Calculated properties

| Compound | Symmetry | Theory | Static εr | expt. |
|---|---|---|---|---|
| monoclinic CaSr₅Te₆ | C2/m, No. 12 | r²SCAN and r²SCAN+rVV10 | 10.5 | - |
| hexagonal gadolinium oxysulfide | P3̄m1, No. 164 | r²SCAN and HSE06 | 13.9 | - |
| orthorhombic gallium fluoride (GaF₃) | Cmcm, No. 63 | r²SCAN | 5.2 | - |
| BaSrAuAs | F-43m | r²SCAN and r²SCAN+rVV10 | 30.8 | - |
| tetragonal ScK₂Si₄O₁₀F | I4/m, No. 87 | r²SCAN | 6.2 | - |
| gittinsite (ZrCaSi₂O₇) | - | r²SCAN | 11.1 | - |
| orthorhombic MnZnGeO₄ | Pnma, No. 62 | r²SCAN+U and PBEsol+U | 10.8 | - |
| orthorhombic magnesium tellurite (MgTeO₃) | Pnma, No. 62 | r²SCAN | 14.6 | - |
| monoclinic MnKP₄O₁₂ | C2/m, No. 12 | r²SCAN+U and HSE06 | 5.5 | - |
| Li4GeS4 | Pnma | r²SCAN | 11.5 | - |
| hexagonal PtFe₂Ba₃O₉ | P6₃mc, No. 186 | PBEsol+U | 30.7 | - |
| ZrGeTe3Se | Cmc21 | r²SCAN and r²SCAN+rVV10 | 14.3 | - |
| anti-K2NiF4-type Ca₄As₂O | - | r²SCAN | 23.2 | - |
| orthorhombic HfCrAgS₄ | Imma, No. 74 | r²SCAN and HSE06 | 19.9 | - |
| GeS | P212121 | r²SCAN | 17.2 | GeS (Pnma): static permittivity = 25.1 (along c) |
| trigonal V₂BaSiO₈ | P3̄, No. 147 | r²SCAN | 10.4 | - |